{"formula": "Hf2Sn2O", "sg": "P-3m1", "xc": "HSE06 hybrid DFT", "cell volume per atom [Å^3/atom]": 19.9}
{"formula": "Sn5Pb3O12", "sg": "P1", "xc": "r2SCAN meta-GGA", "cell volume per atom [Å^3/atom]": 14.8}
{"formula": "A15 Ta3Au", "sg": "Pm-3n", "xc": "HSE06 hybrid DFT", "cell volume per atom [Å^3/atom]": 17.7, "experimental value": "volume 17.78 Å³/atom (diffraction)"}
{"formula": "LaRhNi", "sg": "Imma", "xc": "r2SCAN meta-GGA", "cell volume per atom [Å^3/atom]": 17.4}
{"formula": "RhPt2Al2", "sg": "P-3m1", "xc": "HSE06 hybrid DFT", "cell volume per atom [Å^3/atom]": 14.9}
{"formula": "K3TeO3F3", "sg": "R3", "xc": "r2SCAN meta-GGA", "remark": "doubtful: two programs disagree under PBEsol", "cell volume per atom [Å^3/atom]": 17.1}
{"formula": "In2Ga2N3As", "sg": "Pmm2", "xc": "PET-OMAD-S (machine-learned potential)", "cell volume per atom [Å^3/atom]": 15.8}
{"formula": "BaInO6I", "sg": "P312", "xc": "r2SCAN meta-GGA", "cell volume per atom [Å^3/atom]": 16.2}
{"formula": "ScHfCuZn", "sg": "P4mm", "xc": "PET-OMAD-S (machine-learned potential)", "cell volume per atom [Å^3/atom]": 17.1}
{"formula": "In3AlP2As2", "sg": "Amm2", "case": "+0.5% uniaxial deformation along [001]", "xc": "r2SCAN+D3(BJ)", "cell volume per atom [Å^3/atom]": 25.3}
{"formula": "PtAl4Ge", "sg": "P4/mmm", "xc": "rev-vdW-DF2", "cell volume per atom [Å^3/atom]": 18.1}
{"formula": "Al2In2PAsSb2", "sg": "Cm", "case": "-0.5% uniaxial deformation along [100]", "xc": "r2SCAN meta-GGA", "cell volume per atom [Å^3/atom]": 27.9}
{"formula": "RbSrBiBr6", "sg": "P312", "xc": "DFT (PBEsol)", "cell volume per atom [Å^3/atom]": 40.8}
{"formula": "NbAuLi", "sg": "Cmme", "case": "external pressure of 12 GPa", "xc": "PET-OMat-S (machine-learned potential)", "cell volume per atom [Å^3/atom]": 14.6}
{"formula": "cubic boron arsenide", "sg": "F-43m", "xc": "r2SCAN meta-GGA", "cell volume per atom [Å^3/atom]": 13.7, "experimental value": "volume 13.63 Å³/atom (diffraction)"}
{"formula": "GaPSSe3", "sg": "P1", "case": "biaxially strained by +0.5% in the (001) plane", "xc": "vdW-DF3-opt1", "cell volume per atom [Å^3/atom]": 24.5}